MS0 run on Cu2YSb (space group P6_3/mmc, #194) finished: density of states within about 0.2 eV of the Fermi level = 0.111 states/eV per atom
TM run on B1 TiC finished: density of states within about 0.2 eV of the Fermi level = 0.143 states/eV per atom
HISS run on Ta2CrCo (space group P4/mmm) finished: density of states within about 0.2 eV of the Fermi level = 0.456 states/eV per atom, mean Fermi velocity = 4.540 10⁵ m/s
r²SCAN-L run on MoPb2O4 (space group I4/mmm, #139) finished: density of states within about 0.2 eV of the Fermi level = 0.377 states/eV per atom
HSE06 run on HfTiCu (space group Cmmm) finished: density of states within about 0.2 eV of the Fermi level = 0.324 states/eV per atom
PBEsol run on MnCu2GeS4 (space group I-42m, #121), -1% biaxial strain in the (001) plane finished: density of states within about 0.2 eV of the Fermi level = 0.126 states/eV per atom, spin polarisation near the Fermi level = 17.41 %, largest spin moment on one atom = 3.927 μB, energy relative to the unstrained cell = 1.171 meV/atom, mean in-plane stress, positive in tension = -0.931 GPa; vs measured: unstrained MnCu2GeS4 (Pmn21): ordered moment 4.3 μB (for Mn, neutron diffraction)
LDA run on AuAgPt6 (space group P4/mmm, #123), +3% biaxial strain in the (001) plane finished: density of states within about 0.2 eV of the Fermi level = 0.908 states/eV per atom, mean in-plane stress, positive in tension = 5.460 GPa
PBEsol run on GaWP (space group C2, #5), +4.5% biaxial strain in the (001) plane (remark: doubtful: it relaxed to a cell whose proportions differ from the given one's by over 8%) finished: density of states within about 0.2 eV of the Fermi level = 0.286 states/eV per atom, energy relative to the unstrained cell = 42.19 meV/atom, mean in-plane stress, positive in tension = 10.26 GPa
PBEsol run on Pb2TiLiO6 (space group R3, #146), +3% uniaxial strain along [1-100], other dimensions held finished: density of states within about 0.2 eV of the Fermi level = 0.280 states/eV per atom, energy relative to the unstrained cell = 5.466 meV/atom, uniaxial stress, positive in tension = 5.031 GPa
rMS-RPBEl run on BiPd6Pb (space group P4/mmm, #123) (remark: doubtful) finished: density of states within about 0.2 eV of the Fermi level = 0.450 states/eV per atom
r²SCAN run on PtTe2 (space group P-3m1), -2% biaxial strain in the (0001) plane finished: density of states within about 0.2 eV of the Fermi level = 0.342 states/eV per atom, mean Fermi velocity = 4.655 10⁵ m/s, energy relative to the unstrained cell = 9.014 meV/atom, mean in-plane stress, positive in tension = -2.672 GPa
MVS run on Ti5Si (space group Cmmm), at 5 GPa finished: density of states within about 0.2 eV of the Fermi level = 0.841 states/eV per atom
BEEF-vdW run on TiTa2Ge6 (space group C222) finished: density of states within about 0.2 eV of the Fermi level = 0.303 states/eV per atom
rev-vdW-DF2 run on CoFePCl (space group Pmm2, #25) finished: density of states within about 0.2 eV of the Fermi level = 0.666 states/eV per atom, mean Fermi velocity = 2.269 10⁵ m/s
r²SCAN+D3(BJ) run on SnNbSe4 (space group C2/m, #12) finished: density of states within about 0.2 eV of the Fermi level = 0.408 states/eV per atom
rev-vdW-DF2 run on TiZrSSe3 (space group Pm, #6), +0.5% uniaxial strain along [001] finished: density of states within about 0.2 eV of the Fermi level = 0.177 states/eV per atom, energy relative to the unstrained cell = 0.161 meV/atom, uniaxial stress, positive in tension = 0.518 GPa
OFR2 run on CoTaSc2 (space group Imm2, #44) finished: density of states within about 0.2 eV of the Fermi level = 0.824 states/eV per atom, mean Fermi velocity = 2.738 10⁵ m/s
PBEsol run on In3Pt2 (space group P-3m1, #164) finished: density of states within about 0.2 eV of the Fermi level = 0.243 states/eV per atom, shear modulus (Hill average) = 44.60 GPa, Young's modulus (Hill average) = 120.0 GPa, elastic constant C11 = 178.8 GPa, elastic constant C12 = 107.6 GPa, elastic constant C13 = 91.53 GPa
LDA run on NiPd2RuSi4 (space group Pm, #6) finished: density of states within about 0.2 eV of the Fermi level = 0.225 states/eV per atom
PBEsol run on Co5Zr (space group F-43m, #216) finished: density of states within about 0.2 eV of the Fermi level = 1.263 states/eV per atom, spin polarisation near the Fermi level = -71.27 %, shear modulus (Hill average) = 82.35 GPa, Young's modulus (Hill average) = 218.3 GPa, elastic constant C11 = 304.2 GPa, elastic constant C12 = 160.7 GPa
PBEsol+SOC run on cubic Laves phase Ni2Ca finished: density of states within about 0.2 eV of the Fermi level = 0.887 states/eV per atom
LDA run on PdZrGe4 (space group P2/m, #10) finished: density of states within about 0.2 eV of the Fermi level = 0.475 states/eV per atom
r²SCAN run on Cu7Hg3 (space group C2/m, #12) finished: density of states within about 0.2 eV of the Fermi level = 0.265 states/eV per atom
optB88-vdW run on GaNi5P (space group P4/mmm, #123) finished: density of states within about 0.2 eV of the Fermi level = 0.200 states/eV per atom
AM05 run on MnInCu2Se4 (space group I-42m, #121) finished: density of states within about 0.2 eV of the Fermi level = 0.314 states/eV per atom, spin polarisation near the Fermi level = 98.92 %, largest spin moment on one atom = 3.798 μB
HSE06 run on In3AgAu3Pd2 (space group P-62m, #189), at 5 GPa finished: density of states within about 0.2 eV of the Fermi level = 0.254 states/eV per atom
r²SCAN+rVV10 run on NiCoMn5 (space group R3m, #160) finished: density of states within about 0.2 eV of the Fermi level = 1.329 states/eV per atom
MS-B86bl run on Cu2AgRh (space group Pmm2, #25) finished: density of states within about 0.2 eV of the Fermi level = 0.715 states/eV per atom
r²SCAN+D3(BJ) run on SbSe (space group Imm2), -3% biaxial strain in the (010) plane finished: density of states within about 0.2 eV of the Fermi level = 0.068 states/eV per atom, energy relative to the unstrained cell = 21.69 meV/atom, mean in-plane stress, positive in tension = -4.427 GPa
HSE06 run on Zn2RuTi3 (space group P4/mmm, #123), +2% uniaxial strain along [001] finished: density of states within about 0.2 eV of the Fermi level = 0.227 states/eV per atom
HSE06 run on AlRu4Nb2Ti (space group R-3m, #166) finished: density of states within about 0.2 eV of the Fermi level = 0.207 states/eV per atom, shear modulus (Hill average) = 139.3 GPa, Young's modulus (Hill average) = 354.3 GPa, elastic constant C11 = 443.2 GPa, elastic constant C12 = 159.8 GPa, elastic constant C13 = 173.9 GPa
WC run on AlAg8 (space group I4/mmm, #139) (remark: doubtful) finished: density of states within about 0.2 eV of the Fermi level = 0.311 states/eV per atom